First-principles data

Q: What does GGA-PBEsol give for MgVGaO4 in Imma?
A: The magnetic moment per atom is 0.28 μ_B/atom.

Task: estimate the OFR2 result for LiMgPdSn-type MnFeCoGa.
Answer: magnetic moment per atom 1.21 μ_B/atom
Experimentally, it has a saturation moment per atom of 0.8025 μB (5 K, SQUID magnetometry).